1. Al₃NiPtRh [P3m1, trigonal]: DFT-r2SCAN average volume per atom 13 Å^3/atom
2. CuFPSr [P4/nmm, tetragonal]: DFT-HSE06 average volume per atom 17 Å^3/atom
3. A15 SnV₃, +0.5% biaxial strain in the (001) plane: r2SCAN+SOC average volume per atom 15 Å^3/atom; vs experiment: unstrained SnV3 (Pm-3n): volume 15.39 Å³/atom (diffraction)
4. Co₂Cu₂LaNi [Cccm, orthorhombic]: WC electronic density of states near the Fermi level (within about 0.4 eV) 1.058 states/eV per atom, spin polarisation of the electronic states near the Fermi level -57.66 %, maximum site-projected spin moment 1.279 Bohr magnetons
5. AlNi₅ [Cmmm, orthorhombic]: DFT (LDA) (remark: doubtful: it includes the strain energy of another functional's geometry) ΔHf -0.3 eV atom⁻¹
6. AsCd₂O₆Y [R3, rhombohedral]: DFT-PBEsol (remark: without LO-TO splitting) top zone-centre optical mode 716 cm⁻¹
7. As₂GaIn₃PSb [Cm, monoclinic]: DFT-HSE06 ΔHf -0.3 eV atom⁻¹
8. Ga₂In₂N₃Sb [R3m, rhombohedral]: vdW-DF-C09 electronic density of states near the Fermi level (within about 0.2 eV) 0.173 states/eV per atom
9. GeLa₂MgO₆ [R3̄, rhombohedral]: DFT-HSE06 length of lattice vector a 5.515 Å, cell parameter along the c axis 13.29 Å, crystallographic density Dx 6.697 g/cm³, mean nearest-neighbour distance 2.013 Å, minimum distance from La to its nearest neighbors 2.422 Å, longest La–neighbour distance in the first coordination sphere 2.422 Å
10. YPtP [P-6m2]: WC electronic density of states near the Fermi level (within about 0.2 eV) 0.387 states/eV per atom, mean Fermi speed 5.200 10⁵ m/s, Drude plasma energy ħω_p averaged over directions 4.103 eV, basal-plane Drude plasma energy ħω_p 3.975 eV, Drude plasma energy ħω_p along the c axis 4.348 eV, direction-averaged ρλ 17.99 10⁻¹⁶ Ω m²
11. In₂Na₂S₃Se [C2, monoclinic]: r2SCAN+SOC average volume per atom 27 Å^3/atom
12. S₂Se₄TiZr₂ [C2/m, monoclinic], +2.25% biaxial strain in the (010) plane: GFN1-xTB (tight binding) (remark: doubtful: it relaxed to a cell whose proportions differ from the given one's by over 8%; without LO-TO splitting) top zone-centre optical mode 287 cm⁻¹
13. CdGa₄P₄Se [R3m, rhombohedral]: BEEF-vdW harmonic mean of the directional hole effective masses 0.230 m0
14. ZrGeO4 [Pmn21]: DFT-r2SCAN effective mass of electrons 0.43 m0
15. Ge₃Pb₂Si [Cm, monoclinic], at 6 GPa: DFT-r2SCAN (remark: without LO-TO splitting) top zone-centre optical mode 414 cm⁻¹
16. BaCaO₆RaS [F4̄3m, cubic]: vdW-DF2 bulk modulus B0 106 GPa
17. NaAgYInI6 [R3]: DFT-r2SCAN (remark: doubtful) effective mass of electrons 1.18 m0
18. HfO₄V₂ [Imma, orthorhombic]: DFT-HSE06 magnetization M 0.0 μB per atom
19. rubidium tetrabromozincate (Rb₂ZnBr₄) [I4/mmm, tetragonal]: DFT-HSE06 theoretical VBM–CBM gap 3.5 eV
20. GeN₄Si₃ [Pm, monoclinic]: RPA@r2SCAN excess enthalpy over a mechanical mixture of Pnnm SiN and Pnnm GeN 2.843 meV per atom
21. AsCa₄Cd [P4/mmm, tetragonal]: BEEF-vdW ΔHf -0.5 eV atom⁻¹
22. TiCu3 [Pmmn], -1.5% uniaxial strain along [100]: DFT-r2SCAN average volume per atom 13 Å^3/atom
23. Cl₂FNa [P4/mmm, tetragonal]: DFT-PBEsol (remark: doubtful: two programs disagree under PBEsol) static dielectric constant ε0 10
24. CsF₆KSb [P3m1, trigonal]: MS-PBEl (remark: doubtful: it relaxed to a cell whose proportions differ from the given one's by over 8%) average volume per atom 21 Å^3/atom